Formula; Space group; System; experiment; Theory; Volume [Å³ per atom]
PbSrHfZrO6; F-43m; -; -; WC; 14.1
Ga₂NAs; P3m1; -1% uniaxial strain along [11-20]; -; DFT (PBE); 17.3
NaAuTe; P6₃/mmc; +1% uniaxial strain along [0001]; unstrained NaAuTe (P63/mmc): volume 25.54 Å³/atom (diffraction); PBE+D3(BJ); 25.4
Tl3AsSe2S; Cm; at 8 GPa; -; SevenNet-l3i5 (machine-learned potential); 23.7